Simulation summary

r²SCAN run on Ca2MgZnN [P4/mmm] finished: elastic constant C33 = 117.8 GPa, elastic constant C44 = 44.21 GPa, Voigt-Reuss-Hill Poisson ratio ν_VRH = 0.221, polycrystalline longitudinal elastic wave velocity vl = 6.052 km/s, speed of sound (shear waves, polycrystal) = 3.621 km/s, θD^el = 436.6 K
PBEsol run on BaPd2 [P6/mmm] finished: elastic constant C33 = 73.09 GPa, elastic constant C44 = 18.90 GPa, Voigt-Reuss-Hill Poisson ratio ν_VRH = 0.339, polycrystalline longitudinal elastic wave velocity vl = 3.486 km/s, speed of sound (shear waves, polycrystal) = 1.721 km/s, θD^el = 196.9 K
HSE06 run on Sc2FeAl4Ga2 [I4/mmm, No. 139] finished: elastic constant C33 = 189.7 GPa, elastic constant C44 = 38.55 GPa, Voigt-Reuss-Hill Poisson ratio ν_VRH = 0.259, polycrystalline longitudinal elastic wave velocity vl = 6.295 km/s, speed of sound (shear waves, polycrystal) = 3.589 km/s, θD^el = 460.6 K
PBEsol run on Ca2Ir4InSi3 [P-4m2, No. 115] finished: elastic constant C33 = 229.2 GPa, elastic constant C44 = 42.08 GPa, Voigt-Reuss-Hill Poisson ratio ν_VRH = 0.357, polycrystalline longitudinal elastic wave velocity vl = 4.719 km/s, speed of sound (shear waves, polycrystal) = 2.223 km/s, θD^el = 287.0 K
r²SCAN run on Sc4CSb2 [I4/mmm, No. 139] finished: elastic constant C33 = 186.3 GPa, elastic constant C44 = 29.11 GPa, Voigt-Reuss-Hill Poisson ratio ν_VRH = 0.258, polycrystalline longitudinal elastic wave velocity vl = 5.475 km/s, speed of sound (shear waves, polycrystal) = 3.125 km/s, θD^el = 375.1 K
PBEsol run on tetragonal ZrOS [P4/nmm] finished: elastic constant C33 = 314.4 GPa, elastic constant C44 = 99.80 GPa, Voigt-Reuss-Hill Poisson ratio ν_VRH = 0.276, polycrystalline longitudinal elastic wave velocity vl = 7.368 km/s, speed of sound (shear waves, polycrystal) = 4.100 km/s, θD^el = 572.0 K
HSE06 run on CsMg4SbAs2 [P4/mmm, No. 123] finished: elastic constant C33 = 37.80 GPa, elastic constant C44 = 6.87 GPa, Voigt-Reuss-Hill Poisson ratio ν_VRH = 0.259, polycrystalline longitudinal elastic wave velocity vl = 3.574 km/s, speed of sound (shear waves, polycrystal) = 2.037 km/s, θD^el = 219.5 K
optB88-vdW run on LuHBrI [P-3m1, No. 164] finished: elastic constant C33 = 44.51 GPa, elastic constant C44 = 9.99 GPa, Voigt-Reuss-Hill Poisson ratio ν_VRH = 0.255
HSE06 run on RbIrS2 [P-3m1, No. 164] finished: elastic constant C33 = 121.0 GPa, elastic constant C44 = 31.65 GPa, Voigt-Reuss-Hill Poisson ratio ν_VRH = 0.265, polycrystalline longitudinal elastic wave velocity vl = 4.518 km/s, speed of sound (shear waves, polycrystal) = 2.556 km/s, θD^el = 305.4 K
PBEsol run on CaMg6La [P-6m2, No. 187] finished: elastic constant C33 = 71.90 GPa, elastic constant C44 = 12.13 GPa, Voigt-Reuss-Hill Poisson ratio ν_VRH = 0.411
PBEsol run on AlMo8 [I4/mmm] finished: elastic constant C33 = 454.8 GPa, elastic constant C44 = 104.2 GPa, Voigt-Reuss-Hill Poisson ratio ν_VRH = 0.307, polycrystalline longitudinal elastic wave velocity vl = 6.468 km/s, speed of sound (shear waves, polycrystal) = 3.415 km/s, θD^el = 458.8 K
LDA run on SiGe [P3m1] finished: elastic constant C33 = 194.1 GPa, elastic constant C44 = 52.10 GPa, Voigt-Reuss-Hill Poisson ratio ν_VRH = 0.209, calculated Vickers hardness (empirical relation) = 9.353 GPa, polycrystalline longitudinal elastic wave velocity vl = 6.437 km/s, speed of sound (shear waves, polycrystal) = 3.902 km/s
HSE06 run on Pt2Mg3 [P-3m1] finished: elastic constant C33 = 164.3 GPa, elastic constant C44 = 34.10 GPa, Voigt-Reuss-Hill Poisson ratio ν_VRH = 0.326, polycrystalline longitudinal elastic wave velocity vl = 4.073 km/s, speed of sound (shear waves, polycrystal) = 2.069 km/s, θD^el = 261.1 K
r²SCAN run on Au2AgSn4 [R-3m, No. 166] finished: elastic constant C33 = 111.1 GPa, elastic constant C44 = 17.97 GPa, Voigt-Reuss-Hill Poisson ratio ν_VRH = 0.407, polycrystalline longitudinal elastic wave velocity vl = 3.144 km/s, speed of sound (shear waves, polycrystal) = 1.247 km/s, θD^el = 145.9 K
rVV10 run on ZrTaSTe3 [P3m1] finished: elastic constant C33 = 45.36 GPa, elastic constant C44 = 13.89 GPa, Voigt-Reuss-Hill Poisson ratio ν_VRH = 0.251
r²SCAN run on Zr3PtNiCuAl3 [P-6, No. 174] finished: elastic constant C33 = 189.4 GPa, elastic constant C44 = 100.5 GPa, Voigt-Reuss-Hill Poisson ratio ν_VRH = 0.296, polycrystalline longitudinal elastic wave velocity vl = 5.694 km/s, speed of sound (shear waves, polycrystal) = 3.064 km/s, θD^el = 398.6 K
PBEsol run on Sc2AlCo3 [R-3m] finished: elastic constant C33 = 230.6 GPa, elastic constant C44 = 43.24 GPa, Voigt-Reuss-Hill Poisson ratio ν_VRH = 0.328, polycrystalline longitudinal elastic wave velocity vl = 6.205 km/s, speed of sound (shear waves, polycrystal) = 3.139 km/s, θD^el = 437.6 K
PBEsol run on ZrPd8 [I4/mmm, No. 139] finished: elastic constant C33 = 248.8 GPa, elastic constant C44 = 99.31 GPa, Voigt-Reuss-Hill Poisson ratio ν_VRH = 0.344, polycrystalline longitudinal elastic wave velocity vl = 5.005 km/s, speed of sound (shear waves, polycrystal) = 2.441 km/s, θD^el = 330.7 K
r²SCAN run on Ca2SeF2 [P-3m1, No. 164] finished: elastic constant C33 = 131.1 GPa, elastic constant C44 = 46.35 GPa, Voigt-Reuss-Hill Poisson ratio ν_VRH = 0.254, polycrystalline longitudinal elastic wave velocity vl = 5.723 km/s, speed of sound (shear waves, polycrystal) = 3.287 km/s, θD^el = 411.5 K
PBEsol run on La3Si2C2 [I4/mmm] finished: elastic constant C33 = 135.9 GPa, elastic constant C44 = 29.32 GPa, Voigt-Reuss-Hill Poisson ratio ν_VRH = 0.297, polycrystalline longitudinal elastic wave velocity vl = 4.741 km/s, speed of sound (shear waves, polycrystal) = 2.548 km/s, θD^el = 308.5 K
PBEsol run on BeAg2HfS4 [I-42m, No. 121] finished: elastic constant C33 = 84.82 GPa, elastic constant C44 = 8.54 GPa, Voigt-Reuss-Hill Poisson ratio ν_VRH = 0.429, polycrystalline longitudinal elastic wave velocity vl = 4.052 km/s, speed of sound (shear waves, polycrystal) = 1.431 km/s, θD^el = 177.2 K
r²SCAN run on Mg3ZnN2O [P4/mmm, No. 123] finished: elastic constant C33 = 338.1 GPa, elastic constant C44 = 47.73 GPa, Voigt-Reuss-Hill Poisson ratio ν_VRH = 0.265, polycrystalline longitudinal elastic wave velocity vl = 7.666 km/s, speed of sound (shear waves, polycrystal) = 4.336 km/s, θD^el = 643.7 K
PBEsol+D3 run on TeBiCl [P3m1, No. 156] (remark: doubtful: it relaxed to a cell whose proportions differ from the given one's by over 8%) finished: elastic constant C33 = 39.33 GPa, elastic constant C44 = 24.27 GPa, Voigt-Reuss-Hill Poisson ratio ν_VRH = 0.283
HSE06 run on SrAgAs [P-6m2, No. 187] finished: elastic constant C33 = 85.04 GPa, elastic constant C44 = 19.12 GPa, Voigt-Reuss-Hill Poisson ratio ν_VRH = 0.263, polycrystalline longitudinal elastic wave velocity vl = 3.947 km/s, speed of sound (shear waves, polycrystal) = 2.239 km/s, θD^el = 251.7 K [measured: SrAgAs (P63/mmc): Debye temperature 220 K (single crystal, calorimetric, low-temperature Cp/T fit with T^3 and T^5 terms)]